monoclinic Sc4OsCl4 (space group C2/c) was studied in r²SCAN shifted to the HSE06 gap, where its RI (long-wavelength limit) equals 2.88, its high-frequency dielectric constant ε∞ equals 8.29, its n at 589 nm equals 3.86, its birefringence in the long-wavelength limit equals 0.114, its optical anisotropy Δn (589 nm) equals 0.887 and its lowest photon energy with direct absorption coefficient α_dir ≥ 1 μm⁻¹ equals 1.59 eV.
Within r²SCAN+rVV10 shifted to the HSE06 gap, rhombohedral Pb2AcUS6 (space group R3) is found to have a RI (long-wavelength limit) of 2.66, a high-frequency dielectric constant ε∞ of 7.07, a n at 589 nm of 2.98, a birefringence in the long-wavelength limit of 0.089, an optical anisotropy Δn (589 nm) of 0.150 and a lowest photon energy with direct absorption coefficient α_dir ≥ 1 μm⁻¹ of 2.21 eV.
orthorhombic C6H4B2O4 (space group Pbca) was studied in r²SCAN+rVV10 shifted to the HSE06 gap, where its RI (long-wavelength limit) equals 1.76, its high-frequency dielectric constant ε∞ equals 3.09, its n at 589 nm equals 1.80, its birefringence in the long-wavelength limit equals 0.124, its optical anisotropy Δn (589 nm) equals 0.142 and its reciprocal dispersive power equals 23.
tetragonal Cs2VIBr5 (space group I4mm) was studied in r²SCAN+U+rVV10 shifted to the HSE06 gap, where its RI (long-wavelength limit) equals 2.16, its high-frequency dielectric constant ε∞ equals 4.68, its n at 589 nm equals 2.35, its birefringence in the long-wavelength limit equals 0.041, its optical anisotropy Δn (589 nm) equals 0.354 and its lowest photon energy with direct absorption coefficient α_dir ≥ 1 μm⁻¹ equals 1.41 eV.
Within r²SCAN shifted to the HSE06 gap, triclinic LiNpO2(PO4) (space group P-1) is found to have a RI (long-wavelength limit) of 1.76, a high-frequency dielectric constant ε∞ of 3.09, a n at 589 nm of 1.79, a birefringence in the long-wavelength limit of 0.055, an optical anisotropy Δn (589 nm) of 0.051 and a reciprocal dispersive power of 37.
trigonal BiSnSbO6 (space group P-31c) was studied in r²SCAN shifted to the HSE06 gap, where its RI (long-wavelength limit) equals 2.10, its high-frequency dielectric constant ε∞ equals 4.39, its n at 589 nm equals 2.16, its birefringence in the long-wavelength limit equals 0.023, its optical anisotropy Δn (589 nm) equals 0.018 and its reciprocal dispersive power equals 23.
Within r²SCAN+rVV10 shifted to the HSE06 gap, Ca3SnTe4 (space group Cmmm) is found to have a RI (long-wavelength limit) of 2.87, a high-frequency dielectric constant ε∞ of 8.23, a n at 589 nm of 3.30, a birefringence in the long-wavelength limit of 0.045, an optical anisotropy Δn (589 nm) of 0.133 and a lowest photon energy with direct absorption coefficient α_dir ≥ 1 μm⁻¹ of 2.44 eV.
Within r²SCAN+rVV10 shifted to the HSE06 gap, β-Mg3Sb2 is found to have a RI (long-wavelength limit) of 2.91, a high-frequency dielectric constant ε∞ of 8.47, a n at 589 nm of 3.37, a lowest photon energy with direct absorption coefficient α_dir ≥ 1 μm⁻¹ of 2.50 eV, a calculated absorption onset energy minus bandgap of 0.73 eV and a lowest photon energy with direct absorption coefficient α_dir ≥ 10 μm⁻¹ of 2.74 eV.
monoclinic CuGaTeSe (space group Cc) was studied in r²SCAN+rVV10 shifted to the HSE06 gap, where its RI (long-wavelength limit) equals 3.05, its high-frequency dielectric constant ε∞ equals 9.30, its n at 589 nm equals 3.63, its birefringence in the long-wavelength limit equals 0.049, its optical anisotropy Δn (589 nm) equals 0.172 and its lowest photon energy with direct absorption coefficient α_dir ≥ 1 μm⁻¹ equals 1.47 eV.
β-NaVO(PO4) was studied in r²SCAN+U shifted to the HSE06 gap, where its RI (long-wavelength limit) equals 1.83, its high-frequency dielectric constant ε∞ equals 3.35, its n at 589 nm equals 1.87, its birefringence in the long-wavelength limit equals 0.223, its optical anisotropy Δn (589 nm) equals 0.249 and its reciprocal dispersive power equals 28.
Within r²SCAN+rVV10 shifted to the HSE06 gap, orthorhombic Ca5In2As6 (space group Pbam) is found to have a RI (long-wavelength limit) of 3.18, a high-frequency dielectric constant ε∞ of 10.1, a n at 589 nm of 3.68, a birefringence in the long-wavelength limit of 0.292, an optical anisotropy Δn (589 nm) of 0.362 and a lowest photon energy with direct absorption coefficient α_dir ≥ 1 μm⁻¹ of 1.46 eV.
TaN (space group I41md) was studied in r²SCAN shifted to the HSE06 gap with spin–orbit coupling, where its RI (long-wavelength limit) equals 4.20, its high-frequency dielectric constant ε∞ equals 17.6, its n at 589 nm equals 5.34, its birefringence in the long-wavelength limit equals 0.249, its optical anisotropy Δn (589 nm) equals 0.423 and its lowest photon energy with direct absorption coefficient α_dir ≥ 1 μm⁻¹ equals 1.10 eV. Measurements on TaN (phase not stated) find a refractive index of 3.343 (film, at 632.8 nm).
Within r²SCAN shifted to the HSE06 gap, cubic TaSBr (space group F-43m) is found to have a RI (long-wavelength limit) of 2.84, a high-frequency dielectric constant ε∞ of 8.09, a n at 589 nm of 3.11, a lowest photon energy with direct absorption coefficient α_dir ≥ 1 μm⁻¹ of 1.26 eV, a calculated absorption onset energy minus bandgap of 0.45 eV and a lowest photon energy with direct absorption coefficient α_dir ≥ 10 μm⁻¹ of 1.60 eV.
Within r²SCAN+rVV10 shifted to the HSE06 gap, triclinic TlTaH2Cl8 (space group P-1) is found to have a RI (long-wavelength limit) of 1.93, a high-frequency dielectric constant ε∞ of 3.72, a n at 589 nm of 2.01, a birefringence in the long-wavelength limit of 0.094, an optical anisotropy Δn (589 nm) of 0.125 and a reciprocal dispersive power of 14.
Within r²SCAN+rVV10 shifted to the HSE06 gap, CsAuPSeS2 (space group C2/m) is found to have a RI (long-wavelength limit) of 2.30, a high-frequency dielectric constant ε∞ of 5.27, a n at 589 nm of 2.43, a birefringence in the long-wavelength limit of 0.122, an optical anisotropy Δn (589 nm) of 0.132 and a lowest photon energy with direct absorption coefficient α_dir ≥ 1 μm⁻¹ of 2.84 eV.
monoclinic Pb3Se2At2 (space group C2/m) was studied in r²SCAN+rVV10 shifted to the HSE06 gap, where its RI (long-wavelength limit) equals 3.21, its high-frequency dielectric constant ε∞ equals 10.3, its n at 589 nm equals 4.04, its birefringence in the long-wavelength limit equals 0.168, its optical anisotropy Δn (589 nm) equals 0.350 and its lowest photon energy with direct absorption coefficient α_dir ≥ 1 μm⁻¹ equals 1.72 eV.
La2H2I3Cl (space group P3m1) was studied in r²SCAN+rVV10 shifted to the HSE06 gap, where its RI (long-wavelength limit) equals 2.16, its high-frequency dielectric constant ε∞ equals 4.69, its n at 589 nm equals 2.25, its birefringence in the long-wavelength limit equals 0.038, its optical anisotropy Δn (589 nm) equals 0.046 and its reciprocal dispersive power equals 19.
Within r²SCAN+rVV10 shifted to the HSE06 gap, tetragonal CdAs2 (space group P4_12_12) is found to have a RI (long-wavelength limit) of 3.20, a high-frequency dielectric constant ε∞ of 10.2, a n at 589 nm of 4.14, a birefringence in the long-wavelength limit of 0.066, an optical anisotropy Δn (589 nm) of 0.235 and a lowest photon energy with direct absorption coefficient α_dir ≥ 1 μm⁻¹ of 1.67 eV. As measured, CdAs2 (I4122) has an electronic permittivity of 10 (high-frequency reflectivity) and a size of the birefringence of 0.3 (at 10000 nm, optically positive, infrared dispersion of the refractive indices).
triclinic C9H9ClCuN5 (space group P-1) was studied in r²SCAN+rVV10 shifted to the HSE06 gap, where its RI (long-wavelength limit) equals 1.81, its high-frequency dielectric constant ε∞ equals 3.29, its n at 589 nm equals 1.86, its birefringence in the long-wavelength limit equals 0.415, its optical anisotropy Δn (589 nm) equals 0.467 and its reciprocal dispersive power equals 24.
triclinic K2PbO2 (space group P-1) was studied in r²SCAN shifted to the HSE06 gap, where its RI (long-wavelength limit) equals 1.94, its high-frequency dielectric constant ε∞ equals 3.76, its n at 589 nm equals 2.05, its birefringence in the long-wavelength limit equals 0.074, its optical anisotropy Δn (589 nm) equals 0.096 and its lowest photon energy with direct absorption coefficient α_dir ≥ 1 μm⁻¹ equals 3.12 eV.
Within r²SCAN shifted to the HSE06 gap with spin–orbit coupling, tetragonal K3IF8 (space group I4/mmm) is found to have a RI (long-wavelength limit) of 1.62, a high-frequency dielectric constant ε∞ of 2.62, a n at 589 nm of 1.65, a birefringence in the long-wavelength limit of 0.001, an optical anisotropy Δn (589 nm) of 0.001 and a reciprocal dispersive power of 25.
Within r²SCAN shifted to the HSE06 gap, bytízite (Cu3SbSe3) is found to have a RI (long-wavelength limit) of 3.30, a high-frequency dielectric constant ε∞ of 10.9, a n at 589 nm of 4.29, a birefringence in the long-wavelength limit of 0.245, an optical anisotropy Δn (589 nm) of 0.625 and a lowest photon energy with direct absorption coefficient α_dir ≥ 1 μm⁻¹ of 1.79 eV.
monoclinic K2TeSe3 (space group P2_1/c) was studied in r²SCAN+rVV10 shifted to the HSE06 gap, where its RI (long-wavelength limit) equals 2.22, its high-frequency dielectric constant ε∞ equals 4.92, its n at 589 nm equals 2.44, its birefringence in the long-wavelength limit equals 0.187, its optical anisotropy Δn (589 nm) equals 0.247 and its lowest photon energy with direct absorption coefficient α_dir ≥ 1 μm⁻¹ equals 2.69 eV.
Within r²SCAN shifted to the HSE06 gap, orthorhombic MgInAlS4 (space group Imma) is found to have a RI (long-wavelength limit) of 2.36, a high-frequency dielectric constant ε∞ of 5.56, a n at 589 nm of 2.48, a birefringence in the long-wavelength limit of 0.018, an optical anisotropy Δn (589 nm) of 0.032 and a lowest photon energy with direct absorption coefficient α_dir ≥ 1 μm⁻¹ of 2.66 eV.